Simulation summary

We ran PBEsol on FeNiBAs (No. 6) (under 6 GPa pressure) and found that its net magnetization is 0.15 μB per atom.
When Ca2Ni9O13 (No. 12) is calculated with r2SCAN, the net magnetization is 0.58 μB per atom.
We ran r2SCAN on MnCoB2 (No. 119) and found that its net magnetization is 0.51 μB per atom. Experiment gives Co0.5Mn0.5B (alloy, Pnma) a saturation moment per atom of 0.4245 μB (VSM).
We ran WC on VSe (No. 63) and found that its net magnetization is 0.00 μB per atom.
We ran PBE on Nb9Mn2Ni2Ge (No. 140) and found that its net magnetization is 0.28 μB per atom.
We ran rev-vdW-DF2 on CrPtTe4 (P2/m) (at 2 GPa) and found that its net magnetization is 0.45 μB per atom.
We ran PBEsol on YFe5 (P6/mmm) and found that its net magnetization is 1.50 μB per atom.
We ran PBE on CoGe (Pm-3m) (on the lattice of RuGe) and found that its net magnetization is 0.45 μB per atom.
We ran revTPSS on SbFeO3 (R3c) (-0.5% biaxial strain in the (0001) plane) and found that its net magnetization is 0.00 μB per atom.
We ran PBE+D3(BJ) on SbVS4 (No. 156) (-1% (0001) biaxial strain) and found that its net magnetization is 0.17 μB per atom.
When γ′-Fe4C (No. 221) (under uniaxial strain of +2.4% in the [110] direction) is calculated with PBE, the net magnetization is 1.64 μB per atom.
We ran HSEsol on perovskite KNiF3 (under uniaxial strain of +2.4% in the [110] direction) and found that its net magnetization is 0.00 μB per atom.
We ran r2SCAN on Li6Mn2CoO6 (No. 15) and found that its net magnetization is 0.00 μB per atom.
When Mn4AuZn3 (No. 123) (under uniaxial strain of +1% in the [100] direction) is calculated with PBE, the net magnetization is 1.74 μB per atom.
We ran PBE on rock-salt CrN (No. 225) (remark: not the ground state) and found that its net magnetization is 1.28 μB per atom.
When L21 MnCo2Si is calculated with r2SCAN, the net magnetization is 1.25 μB per atom. Experimentally, it has a saturation moment per atom of 1.25 μB (L2_1 Heusler).
When Cr3Te4 (No. 12) is calculated with HSE06, the net magnetization is 1.43 μB per atom. As measured, it has a saturation moment per atom of 0.986 μB (monoclinic).
We ran PBE0 on Ni3TeO6 (No. 146) and found that its net magnetization is 0.20 μB per atom.
When K2InCoF6 (No. 225) is calculated with LDA, the net magnetization is 0.23 μB per atom.
We ran PBE+U on CrFe3O6 (R3) and found that its net magnetization is 0.20 μB per atom.
We ran AM05 on Co7Ge4 (P-6m2) (+1.5% biaxial strain in the (0001) plane) and found that its net magnetization is 0.25 μB per atom.
We ran PBE on Sr2TiMnO6 (No. 123) (+3% shear deformation between [110] and [001]) (remark: not the ground state) and found that its net magnetization is 0.30 μB per atom.
We ran r2SCAN on IrAg3 (Pmm2) and found that its net magnetization is 0.19 μB per atom.
When pyrochroite H2MnO2 is calculated with PBE+D2 (remark: not the ground state), the net magnetization is 1.00 μB per atom.